Simulation summary

Within HSE06, rhombohedral Ca3SiO5 is found to have a calculated smallest direct band-gap energy Eg,dir of 4.82 eV.
Pb2Be4O7 (space group P63mc) (temperature: 300) was studied in Boltzmann equation in r2SCAN, where its average lattice thermal conductivity at 300 K (r2SCAN) equals 2.06 W/(m K), its minimum over directions of the lattice thermal conductivity κl at 300 K from r2SCAN Boltzmann transport equals 1.95 W/(m K), its highest-to-lowest directional ratio of lattice thermal conductivity κl at 300 K obtained by solving the BTE with r2SCAN force constants equals 1.08, its mean phonon Γ/ω (r2SCAN, 300 K) equals 4.3 % and its coherence fraction κC/(κP + κC) at 300 K from r2SCAN BTE calculations equals 25.44 %.
antifluorite Li2S (space group Fm-3m) (temperature: 300, grain: 20, mass of: S, mass: 16.0) was studied in Boltzmann equation in the hybrid HSE06, with S's mass set to 16, where its proportion of lattice thermal conductivity due to interband phonon tunnelling at 300 K (Boltzmann transport, HSE06, modified mass for one element) equals 2.15 %, its Γ_4ph/Γ_total of heat-carrying modes (300 K, BTE, HSE06, modified mass for one element) equals 15.5 %, its MFP above which phonons carry half of the heat at 300 K (HSE06 Boltzmann transport, mass of one element altered) equals 15.4 nm, its HSE06 phonon BTE thermal conductivity in the a direction at 300 K with a modified mass for one atomic species equals 14.50 W/(m K), its lattice thermal conductivity along the b axis at 300 K from the Boltzmann transport equation in HSE06 with the atomic mass of one element changed equals 14.50 W/(m K) and its HSE06 phonon thermal conductivity in the c direction at 300 K from the Boltzmann transport equation with the mass of one atomic species changed equals 14.50 W/(m K).
Within vdW-DF3-opt2, Tl2PdSe2 (space group Cmc21) is found to have a mass density of 8.38 g/cm3 and an energy above the lowest-energy combination of other phases of 25 meV per atom.
Within r²SCAN, Hf3ZrN4 (space group Pm-3m) is found to have an E_form of -1.89 eV/atom.
TeSe2 (space group C2) was studied in r2SCAN+rVV10, where its mass density equals 5.48 g/cm3, its energy above the lowest-energy combination of other phases equals -5 meV per atom and its cohesive energy (E_coh) equals 2.65 eV/atom.
Within r²SCAN, the (010) facet of thulium actinium scandium oxide TmAcSc2O6 (space group Pmc2_1) (remark: 4f levels left out) is found to have an E_vac − E_VBM of 5.65 eV.
Within HSE06, BeGe2Si3As2 (space group P-4m2) is found to have a calculated smallest direct band-gap energy Eg,dir of 1.26 eV.
Within Boltzmann equation in PET-MAD, on a structure that the potential relaxed and DFT didn't, ZnInGaAl2As4Se (space group R3m) (temperature: 300) is found to have a directionally averaged lattice contribution to the thermal conductivity at 300 K (MLFF + BTE) of 13.82 W/(m K), a lattice thermal conductivity along the most conductive direction at 300 K from the Boltzmann transport equation with a machine-learned potential of 16.51 W/(m K), a lattice thermal conductivity along the least conductive direction at 300 K (BTE, machine-learned potential) of 8.46 W/(m K), a κL anisotropy (max/min) at 300 K from the phonon BTE with an ML potential of 1.95, an isotopically pure mean κL at 300 K (MLIP, BTE) of 14.02 W/(m K) and a mode-averaged relative phonon linewidth ⟨Γ/ω⟩ (MLFF + BTE, 300 K) of 0.80 %.
SrGe3Si4 (space group Cm) was studied in r²SCAN, where its mass density equals 4.08 g/cm3, its energy above the lowest-energy combination of other phases equals 160 meV per atom, its cohesive energy (E_coh) equals 4.07 eV/atom and its N(EF) equals 0.14 per eV per atom.
Within r2SCAN+U, with HSE06's ε∞, the barium nickel oxide Ba4NiO5 (space group P4/nmm) is found to have an εs of 38.9.
BaMgSc2Al2Si2O12 (space group C2) was studied in r²SCAN, where its E_form equals -3.38 eV/atom.
NaSm3SiTe3S4 (space group P63) was studied in HSE06, where its mass density equals 5.54 g/cm3 and its energy above the lowest-energy combination of other phases equals 71 meV per atom.
Within phonons alone in PBEsol, with the spins held in order, at 300 K, intermetallic GdMnNi4 (space group F-43m) is found to have an intrinsic (phonon-limited) resistivity ρ at 300 K of 25.26 micro-ohm cm and an electronic mean free path ℓ (300 K, phonon scattering only) of 11.3 nm.
the lithium gallium arsenide LiGaAs4 (space group P4_1) was studied in r2SCANh, where its εs equals 10.2.
Within r²SCAN, full-Heusler Co2HfSn is found to have a bulk modulus of 171 GPa.
LiFeO2 (space group Pna21) was studied in r2SCAN+U, an upper bound, where its polar well depth equals 25.6 meV per atom and its polarization switching barrier equals 35.9 meV per atom.
the nickel palladium silicide Ni3PdSi4 (space group P2_1/m) was studied in r²SCAN, where its total magnetic moment per atom equals 0.00 Bohr magnetons per atom.
the vanadium germanide V5Ge3 (space group I4/mcm) was studied in PBEsol, where its cell volume per atom equals 13.4 Å³ per atom. In the lab, V5Ge3 (P63/mcm) shows a volume of 14.23 Å³/atom (diffraction).
Within r²SCAN, CeCmO4 (space group I41/amd) is found to have a mass density of 9.44 g/cm3, an energy above the lowest-energy combination of other phases of 8 meV per atom and a cohesive energy (E_coh) of 6.55 eV/atom.
Within r²SCAN, the scandium oxide Sc8O7 (space group Fm-3m) is found to have a cell volume per atom of 11.8 Å³ per atom.
Within HSE06, the lithium beryllium nitride LiBeN (space group P4/nmm) is found to have a calculated smallest direct band-gap energy Eg,dir of 5.38 eV.
Within r²SCAN, the yttrium copper silicide Y2CuSi3 (space group P-6m2) is found to have a total magnetic moment per atom of 0.00 Bohr magnetons per atom.
Sr4Ca2V5MoO18 (space group P4/mmm) was studied in r²SCAN, where its cell volume per atom equals 11.4 Å³ per atom.
Within r²SCAN, intermetallic Mg4RhPd (space group P4/nbm) is found to have a modulus of elasticity in shear of 32 GPa and an elastic modulus of 83 GPa.
Zr7TiNb8O24N8 (space group P1) was studied in HSE06, where its calculated bandgap energy equals 3.00 eV.
Within PBEsol, the yttrium tin telluride Y5Sn2Te5 (space group I4/mmm) is found to have a total magnetic moment per atom of 0.00 Bohr magnetons per atom.
Within r2SCAN with the gap of HSE06, with independent particles, the neodymium nitride NdN (space group R3m) is found to have a k (film, λ = 193 nm) of 1.09 and a film refractive index at 193 nm of 2.66.
RbCuTeS3 (space group P2_13) was studied in r2SCAN+rVV10, where its energy above the lowest-energy combination of other phases equals 29 meV per atom.
Within DD-r2SCANH, Mg3Al2Si6O18 (space group Cccm) is found to have a minimum direct energy gap less the fundamental gap with the dielectric-dependent hybrid DD-r²SCANH of 0.00 eV.
RbAl3GeSb2 (space group Ama2) was studied in HSE06, where its calculated bandgap energy equals 0.35 eV.
L10 TaIr (wavelength: 1000, thickness: 10) was studied in PBEsol, where its minimum plasma energy over polarizations equals 7.62 eV, its middle principal plasma frequency normalised by the highest equals 1, its reflectivity at 1000 nm equals 84 %, its negative of the ratio of the real to the imaginary part of the permittivity at 1000 nm equals 2.20, its CIELAB L* equals 78 and its a* (+ red, − green) equals -2.